Simulation summary

With SevenNet-l3i5 (machine-learned potential), we obtain for AgNiB2F8 in P-3m1 a V/N of 15 Å^3/atom.

With optB88-vdW, we obtain for C2H6IN in Pbca a V/N of 12 Å^3/atom.

Calculations on WAs2 in C2/m with r²SCAN yield a V/N of 17 Å^3/atom.

Calculations on In2GaAlO6 in Cm (-0.5% biaxial strain in the (010) plane) with SevenNet-0 (machine-learned potential) yield a V/N of 12 Å^3/atom.

Calculations on Nb6MoNi5 in Immm with GGA-PBEsol yield a V/N of 14 Å^3/atom.

With HSE, we obtain for Y4AsC2Se in P2/m a V/N of 20 Å^3/atom.

With PET-OMAD-S+D3(BJ) (machine-learned potential), we obtain for alpha-CF4 (under 1.5 GPa pressure) a V/N of 12 Å^3/atom. As measured, CF4 (C2/c) at ambient pressure has a volume of 13.32 Å³/atom (diffraction).

With MACE-MPA-0 (machine-learned potential), we obtain for Sn4STe3 in R3m a V/N of 32 Å^3/atom.

Calculations on CuTePSe in R3m with r²SCAN yield a V/N of 24 Å^3/atom.

With PET-OMAD-S (machine-learned potential), we obtain for Be8CoIrAl2 in P-4m2 (-0.5% uniaxial strain along [100]) a V/N of 9 Å^3/atom.

Calculations on C7H7IN2S in P-1 (under 2 GPa pressure) with r2SCAN+D3(BJ) yield a V/N of 11 Å^3/atom.

Calculations on CoRu7Mo2 in P3m1 with PET-OMat-S (machine-learned potential) yield a V/N of 14 Å^3/atom.

With r²SCAN, we obtain for LuYSb in P4/nmm a V/N of 27 Å^3/atom.

Calculations on Pb4GeS5 in I4 (biaxially strained by -2.4% in the (001) plane) with r2SCAN+rVV10 yield a V/N of 24 Å^3/atom.

With AM05, we obtain for chalcopyrite AlAgS2 in I-42d (biaxially strained by +2% in the (100) plane) a V/N of 21 Å^3/atom. As measured, unstrained AlAgS2 (I-42d) has a volume of 20.80 Å³/atom (diffraction).

Calculations on RhNb8 in I4/mmm with GGA-PBEsol yield a V/N of 17 Å^3/atom.

Calculations on TiHfSe2Te2 in C2/m with rev-vdW-DF2 yield a V/N of 26 Å^3/atom.

With GGA-PBEsol, we obtain for B2 AlRu in Pm-3m a V/N of 13 Å^3/atom. As measured, it has a volume of 13.39 Å³/atom (diffraction).

With r²SCAN, we obtain for CdMg2CaSe4 in Fmmm a V/N of 23 Å^3/atom.

Calculations on TiHf3Se5Te3 in P3m1 (+1.6% uniaxial strain parallel to [1-100]) with rev-vdW-DF2 yield a V/N of 26 Å^3/atom.

Calculations on In2AsP in P1 with GFN1-xTB (tight binding) yield a V/N of 27 Å^3/atom.

With GFN1-xTB (tight binding), we obtain for GaIn3NAs3 in R3m (under 2 GPa pressure) a V/N of 23 Å^3/atom.

With r²SCAN, we obtain for GaHg2CuSe3S in Cm (Cm site ordering, fraction of unlike pairs = 67%) a V/N of 25 Å^3/atom.

Calculations on Ga5BP4Sb2 in Pmm2 with PET-OMat-S (machine-learned potential) yield a V/N of 22 Å^3/atom.

With rVV10, we obtain for Sn4Ga3AlS4 in Pm (under 4.5 GPa pressure) (remark: doubtful: the cells may differ in a second way, such as a distortion that only some of them made, so their differences needn't come from the stated change) a V/N of 23 Å^3/atom.

Calculations on CoNb in Pmma with HISS yield a V/N of 14 Å^3/atom.

Calculations on Ni2RhMo7 in P3m1 with HSE yield a V/N of 14 Å^3/atom.

Calculations on MoHfS2Te2 in P-6m2 with rev-vdW-DF2 yield a V/N of 22 Å^3/atom.

With PET-OMat-S+D3(BJ) (machine-learned potential), we obtain for HI in Pnma a V/N of 27 Å^3/atom. Measurements on HI (C2/c) find a volume of 28.91 Å³/atom (diffraction).

With EAM (force field), we obtain for Pd12Pt3Fe in P4/mmm a V/N of 14 Å^3/atom.

Calculations on B3 BeTe (+1.2% uniaxial strain parallel to [110]) with HSE yield a V/N of 22 Å^3/atom.

Calculations on Bi2InO4F in C2/m (-0.8% biaxial strain in the (001) plane) with r²SCAN yield a V/N of 14 Å^3/atom.